ScZr3Cu4 [P4/mmm, tetragonal], (110) surface, 9.1 Å thick
functional: optB88-vdW
remark: doubtful: it includes the strain energy of another functional's geometry
surface energy: 1.62 J/m2

AgIn3Sn2S8 [R3m, rhombohedral], Bi substituting for Sn (Bi(Sn)) (6-fold site), 1 of 4 replaced
functional: PBEsol
density of states within about 0.4 eV of the Fermi level: 0.088 states/eV per atom

BaPdO3 [C2/m, monoclinic]
functional: PBEsol
bulk modulus: 83 GPa

germanium(IV) nitride (Ge3N4) [I41/amd, tetragonal]
functional: r2SCAN
lattice constant a: 5.810 Å
lattice constant c: 8.213 Å

Mg2CoSn [P63/mmc], Sb substituting for Sn, 1 in 8
functional: PBEsol
substitution energy: -0.41 eV

Ba2Zn2O2SeTe [P3m1, trigonal], (11-20) surface, 4.2 Å thick
functional: HISS+SOC
theoretical band gap: 3.65 eV

hexagonal InGaO3 [P63/mmc, hexagonal]
functional: PBEsol
volume: 11.5 Å³/atom
expt.: volume = 11.42 Å³/atom (diffraction)

Sn2OF2 [C2/m], neutral O vacancy, 30-atom cell, from the pure elements
functional: rVV10
defect formation energy: 3.96 eV

Co2NiCu [R3m, rhombohedral]
functional: EAM (force field)
bulk modulus: 159 GPa

orthorhombic UB2C, neutral B on the C site (B(C)), 32-site supercell
functional: rVV10
remark: doubtful
net spin moment of the cell: 6.742 μB
largest spin moment on one atom: 0.670 μB

Nb3Co3GeSi2 [P-6, hexagonal], Ga substituting for Si (Ga(Si)) (next to 3 Co and 6 Nb), 25% Ga-doped
functional: LDA
density of states within about 0.4 eV of the Fermi level: 0.895 states/eV per atom
net spin moment of the cell: 0.000 μB
largest spin moment on one atom: 0.000 μB

ScPd2Sn, film with its surfaces parallel to the (10-10) planes, about 12 Å thick, orientation given in the ordered crystal's axes, with platinum in place of the outermost palladium
functional: PBEsol
mean distance to the nearest neighbour: 2.654 Å
height between the outermost atoms: 9.951 Å
distance from a replaced site to the nearest atom of the rest of the film: 2.601 Å